Measurements on TiB2 (P6/mmm) find a volume of 8.59 Å³/atom (diffraction). PBEsol gives AlB2-type titanium diboride a V/N of 8.4 Å3/atom.

PBEsol predicts that PdNi3Sn2Si2 (Pm) has a mean distance between the Sn site and its first-shell neighbors of 2.723 Å.

optB88-vdW predicts that Cd2Bi2S4IBr (Cm) (ε_biax = +3.6% in the (001) plane) has a CBM effective mass of 0.33 mₑ.

r2SCAN+rVV10 predicts that MgSn3Zn2O6 (P4mm) (on the lattice of CdSn3Zn2O6) has a computed energy band gap of 0.00 eV.

Experiment gives unstrained Se (trigonal, P3121) a hole mass of 1.4 m_e (density-of-states). rev-vdW-DF2 gives trigonal selenium (P3_221) (-1.5% uniaxial strain parallel to [11-20]) (remark: doubtful: it relaxed to a cell whose proportions differ from the given one's by over 8%) a mh* (harmonic average over directions) of 0.247 mₑ, a strain energy per atom of 0.461 meV per atom and a uniaxial normal stress (compression negative) of -0.342 GPa.

PET-OMat-S (machine-learned potential) gives YScIn2N4 (P2/m) a V/N of 13.1 Å3/atom.

SCAN predicts that Sn3Si (P3m1) (ε_biax = -2% in the (0001) plane) (remark: doubtful: the cell isn't fully relaxed) has a strain energy per atom of 9.777 meV per atom and an average in-plane stress (tensile positive) of -2.564 GPa.

PBEsol gives Mg5Zn2O7 (C2/m) (+4.5% uniaxial strain parallel to [010]) a CBM effective mass of 0.30 mₑ.

revPBE predicts that Ti2VMn2Zn3 (Amm2) (remark: doubtful) has a magnetic moment per atom of 0.47 μ_B/atom.

LDA predicts that SnGe3SeTe3 (Cm) (ε_biax = +2% in the (001) plane) has a CBM effective mass of 0.19 mₑ.

r2SCAN predicts that Ti2VWSi8 (C222) has a longest W–X distance (X = first-shell neighbor) of 2.801 Å.

PET-OMat-S (machine-learned potential) predicts that Ga4Cl7 (R-3m) (at 6 GPa) has a V/N of 22.4 Å3/atom.